Calculated properties

YFe2SiC in Cmcm, u: 7.9, j: 0.97, double counting: fixed, bands: r2scan, kelvin: 600
functional: r²SCAN+DMFT at 600 K with U = 7.9 eV, J = 0.97 eV and a fixed double counting
magnetic ions' share of the states at the poorer edge of the gap by DMFT, taken as 0 if there is no gap or a wide band sets it: 0.00 %

ScTa3N6 in Ia-3
functional: PET-MAD, harmonic, on a structure that the potential relaxed and DFT didn't
lowest optical phonon at Γ (negative if imaginary) by a learned potential: 97 cm⁻¹
highest phonon at Γ without the LO shift by a learned potential: 796 cm⁻¹
lowest phonon among the waves that double the cell (negative if imaginary) by a learned potential: 69 cm⁻¹
most imaginary phonon (negative, or 0 if there is none) by a learned potential: 0 cm⁻¹
top of the phonon spectrum by a learned potential: 809 cm⁻¹
mean phonon frequency by a learned potential: 391 cm⁻¹

CuSc2Te2F4 in I4mm
functional: r²SCAN+rVV10
net moment: 0.00 μB/atom

Ti5Fe8Ge3 in Pm-3m
functional: r2SCAN
density: 7.79 g/cm³
energy above competing phases: 123 meV/atom
cohesive energy: 4.78 eV/atom

L12 NbRh3
functional: r2SCAN
energy given off on taking up solid S: 1.02 eV per S atom
mass that the first step takes up as S: 34.7 %

ordered Sc0.25In0.75N(10-10) in P6_3mc
functional: r2SCAN
ionization energy: 5.28 eV

AlSiNSeF2 in Cmcm
functional: r²SCAN+rVV10
density: 3.69 g/cm³
energy above competing phases: 322 meV/atom
cohesive energy: 4.98 eV/atom
states at Fermi level: 0.08 per eV per atom

SrLuCuFeO5 in P4mm
functional: r²SCAN+U
net moment: 0.00 μB/atom

AuGaZrO4 in P4/nmm
functional: r2SCAN
volume: 15.4 Å³/atom

BiCoMn2O6 in Pbcm
functional: r²SCAN+U+rVV10
largest atomic moment: 3.28 μB
magnetisation: 0.00 T
lead of parallel spins over the best other order: -52 meV per magnetic atom

Zr3N in P-31m
functional: r2SCAN
volume: 18.5 Å³/atom

monoclinic indium(II) selenide in C2/m
functional: r²SCAN+rVV10
bulk modulus: 31 GPa
experimental value: bulk modulus 44 GPa (equation-of-state fit)